crystal	symmetry	case	functional	remark	highest Γ-point phonon frequency [1/cm]	observed
Al2Ga2N3P	Cmm2	-	DFT (r2SCAN)	without LO-TO splitting	612	-
PtAu4	I4/m	-1.5% biaxial strain in the (100) plane	EAM (force field)	without LO-TO splitting	140	-
InIr2Y2	Immm	biaxially strained by +1.5% in the (100) plane	DFT (r2SCAN)	without LO-TO splitting	185	-
Cu2FePd	P4mm	-	DFT (r2SCAN)	without LO-TO splitting	255	-
Nb5Ti	Cmmm	-	DFT (PBEsol)	without LO-TO splitting	222	-
Ba2FN2	C2/c	-	hybrid DFT (HSE06)	without LO-TO splitting	1352	-
AlAs3GaIn	Cc	lattice fixed to that of InGaAlP3	DFT (PBEsol)	without LO-TO splitting	410	-
coesite (O2Si)	-	biaxially strained by +2.4% in the (100) plane	DFT (r2SCAN)	without LO-TO splitting	1180	unstrained O2Si (P42/mnm): highest zone-centre phonon 966.2 cm⁻¹ (Raman)
trigonal BaSi2	P-3m1	[0001], [1-100] shear strain component = +1.8%	PET-MAD-S 1.6 (machine-learned potential)	without LO-TO splitting	411	BaSi2 (orthorhombic, Pnma): highest zone-centre phonon 486 cm⁻¹ (film, Raman microscopy)
PdRhTi4	P4/mmm	biaxially strained by -3% in the (001) plane	DFT (r2SCAN)	without LO-TO splitting	331	-
BaLiP2Sc	I-4m2	-	MACE-MPA-0 (machine-learned potential)	without LO-TO splitting	370	-
Cr6O	P-31m	-	PET-MAD-S 1.6 (machine-learned potential)	without LO-TO splitting	605	-